Simulation summary

When unstrained Ba3Y4O9 (R3) is measured, the band gap is 5.59 eV (powder, diffuse reflectance). Calculations on Ba3Y4O9 (R-3) (on the lattice of Ba3In4O9) with PBE0-1/3 yield a theoretical min. direct gap of 6.898 eV. Calculations on tetragonal AgYSe2 (P-421m, #113) with optB88-vdW yield an average volume per atom of 24.8 Å³/atom.